DFT results

ZrSnSi2O8 (I-4), +3% biaxial strain in the (001) plane by MS-B86bl -> average volume per atom 10.3 A^3/atom
InAl4N2As3 (R3m) by r2SCAN meta-GGA -> average volume per atom 18.5 A^3/atom
ScCr2AlO6 (R3, #146), +0.8% uniaxial strain along [0001] by DFT (PBEsol) -> average volume per atom 9.8 A^3/atom
Ba3ZnP2O (P4/mmm, #123), at 3 GPa by MACE-MPA-0 (machine-learned potential) -> average volume per atom 28.8 A^3/atom
ReFe (Pmma, #51) by PET-OMat-S (machine-learned potential) -> average volume per atom 12.7 A^3/atom
C10H6Tl2F4N4 (C2/m, #12), at 2 GPa by rVV10 -> average volume per atom 11.2 A^3/atom
NbV2Ge6 (C222, #21), -2.25% biaxial strain in the (010) plane by SevenNet-0 (machine-learned potential) -> average volume per atom 15.3 A^3/atom
NaCl-type LaN, at 9 GPa by revTPSS -> average volume per atom 17.4 A^3/atom [experiment: LaN (Fm-3m) at ambient pressure: volume = 18.30 Å³/atom (diffraction)]
NaZnI3 (C2/m, #12) by r2SCAN+rVV10 -> average volume per atom 35.1 A^3/atom
CdZnSnSe4 (I-4, #82) by DFT (PBEsol) -> average volume per atom 26.4 A^3/atom
TiMoTaC3 (P3m1, #156) by r2SCAN meta-GGA -> average volume per atom 10.6 A^3/atom
MnPt3Ni4 (P4/mmm, #123), -1% biaxial strain in the (001) plane by DFT-LDA (remark: not the ground state; doubtful) -> average volume per atom 11.9 A^3/atom